HSE06 gives the AuSnSb₂(110) surface (space group I4̄2d) (slab thickness = 9.0 Å) (remark: doubtful: the gap is so narrow that the bands may be crossed or inverted) a calculated minimum direct energy gap of 0.142 eV. HSE06 gives the NaPbIrH₆(110) surface (space group F4̄3m) (slab thickness = 10.4 Å) a CBM depth below vacuum of 2.42 eV. PET-OMAD-S (machine-learned potential) gives Ba₁₂Al₂Zn (space group I4/m) an atomic volume of 47.6 Å3/atom. sX-LDA predicts that RbScGeBr₆ (space group P312) has a calculated minimum direct energy gap of 3.716 eV. HSE06 gives an yttrium atom occupying a lanthanum lattice site (11-fold site) in La₅Ni₅Cu₂ (space group C2/m) (1/15 substitution) a DOS within ~0.4 eV of E_F of 0.522 states/eV per atom. r2SCAN predicts that Pt₅GeP (space group P4/mmm) has a calculated bandgap energy of 0.00 eV. PBEsol predicts that a copper atom occupying an iron lattice site in NbFe₂ (space group Fd3̄m) (1/16 substitution) has a cell parameter a of 6.704 Å, a mean distance between the dopant and its 6 nearest neighbours of 2.406 Å and a relative change in volume per atom of 0.707 %. PBEsol+DMFT predicts that Ir7Ni (space group Fm-3m) has a max. long-lived d moment (PM state) of 0.327 μ_B and a maximum equal-time d-shell moment of 1.038 μ_B. r2SCAN predicts that MnCo4Al3 (space group R-3m) has an atomic volume of 11.4 Å3/atom. PBEsol predicts that a (100) film of ZrRu2Si2 (about 8 Å thick (on the ordered crystal's own axes)) has a DOS within ~0.2 eV of E_F of 0.631 states/eV per atom. LDA (VWN) gives a sheet of manganese ditelluride (space group P3̄m1) (2-layer-thick film) a DOS within ~0.2 eV of E_F of 0.684 states/eV per atom, a spin polarisation of the electronic states near the Fermi level of -8.95 % and a largest local magnetic moment (spin contribution) of 3.068 μ_B. r2SCAN predicts that beta-silver(I) molybdate has an E_f of -1.35 eV atom⁻¹. When it is measured, the formation enthalpy is -840.6 kJ/mol (298.15 K). HSE06 predicts that KSrBr₃ (space group R3̄) has a cell parameter a of 7.978 Å and a c of 21.87 Å. r2SCAN+rVV10 predicts that Nb₂Pd₉Bi (space group P4/mmm) has a DOS within ~0.4 eV of E_F of 0.659 states/eV per atom. BEEF-vdW gives a (110) film of K₂NaZnF₆ (~9 Å thick) a work function φ of 7.95 eV. SCAN gives the IrGeSe(100) surface (space group P2₁) (slab thickness = 11.2 Å) (remark: doubtful: it includes the strain energy of another functional's geometry) a surface energy of 1.01 J m-2. LAK gives BeCu₃S₄ (space group P4̄3m) a DOS within ~0.4 eV of E_F of 0.595 states/eV per atom. r2SCAN gives the (001) surface of Pt2Pd8Sn (space group C2/m) (5.9 Å film) a work function φ of 4.96 eV. PBEsol predicts that the β-NaFeO2-type zinc germanium dinitride(010) surface (slab thickness = 16.0 Å) has a surface energy of 1.83 J m-2. PBEsol gives the Zr₂CSi(100) surface (space group Pmn2₁) (slab thickness = 8.0 Å) a work function φ of 3.08 eV. MACE-MPA-0 (machine-learned potential) predicts that Na₂CuCl₃ (space group I4/mmm) has a VRH shear modulus G of 12.51 GPa, an E_Hill of 32.24 GPa, a Poisson's ratio ν_H in the Hill approximation of 0.289, a polycrystalline longitudinal sound velocity of 3.837 km/s, a polycrystalline transverse sound velocity of 2.092 km/s and a Debye temperature Θ_D from the average sound velocity of 252.2 K. r2SCAN predicts that a neutral zirconium vacancy in Mg₂ZrO₄ (space group C2/m) (pure-element reservoirs, 42-atom supercell) has a defect formation energy of 17.28 eV. GW (G0W0 from r2SCAN) gives K4AgAuBr10 (space group P4mm) a calculated bandgap energy of 0.97 eV. MS1 predicts that a neutral oxygen vacancy (next to 1 Ge, 1 Hf and 1 Sn) in HfSnGe₂O₈ (space group C2/m) (pure-element reservoirs, 36-atom supercell) (remark: doubtful: it includes the strain energy of another functional's geometry) has a defect formation energy of 4.19 eV. RS-DDH predicts that a copper atom occupying a manganese lattice site in FrMnF₃ (space group Pm3̄m) (1/6 substitution) has a calculated maximum gap around the Fermi energy of 3.814 eV, a calculated ε(lowest unoccupied) − ε(highest occupied) of 3.814 eV, a total magnetization of the cell of 4 μ_B and a largest local magnetic moment (spin contribution) of 4.534 μ_B. r2SCAN gives a neutral magnesium vacancy in MgCdZn₂O₄ (space group P4̄2m) (supercell of 32 atoms) a total magnetization of the cell of 2 μ_B and a largest local magnetic moment (spin contribution) of 0.300 μ_B. PBEsol gives Lu substituting for Y in LaYOs4 (space group F-43m) (1 in 4) a DOS within ~0.4 eV of E_F of 1.089 states/eV per atom. HSE06 predicts that the Y₃GaSe₂(010) surface (space group Immm) (slab thickness = 5.7 Å) has a DOS within ~0.2 eV of E_F of 0.268 states/eV per atom. PBEsol gives Cd₄SeS₃ (space group P4̄3m) (remark: doubtful) a relative permittivity ε_r (electronic contribution, averaged over directions) of 7.072 and a polarization-averaged long-wavelength refractive index of 2.659. In experiments on CdSe0.25S0.75 (alloy, P63mc), the refractive index is 2.32 (film, transmission). MACE-MPA-0 (machine-learned potential) gives a neutral zinc vacancy in ScPtZn (space group P31m) (pure-element reservoirs, 27-atom supercell) a defect formation energy of 1.37 eV. HSE12s predicts that Sc₃CoCu₂ (space group Cmmm) has a total magnetic moment per atom of 0.08 μB per atom. optPBE-vdW predicts that Sc4Pt2AgZn (space group R-3m) (remark: doubtful: it includes the strain energy of another functional's geometry) has an E_f of -0.83 eV atom⁻¹.